tetragonal Sc2AlN3 (space group I4/mmm) (+1.5% uniaxial strain along [001]) was studied in PBEsol, where its V/N equals 10.5 Å^3/atom.
orthorhombic GdScO3 (+3% uniaxial strain along [100]) was studied in SevenNet-l3i5 (machine-learned potential), where its V/N equals 12.9 Å^3/atom. When unstrained GdScO3 (Pnma) is measured, the volume is 12.47 Å³/atom (diffraction).
Within PET-MAD-S 1.6 (machine-learned potential), CaPd2As4 (space group I4/mmm) is found to have a V/N of 22.6 Å^3/atom.
Within optB88-vdW, orthorhombic Ga5P3As2 (space group Imm2) is found to have a V/N of 21.9 Å^3/atom.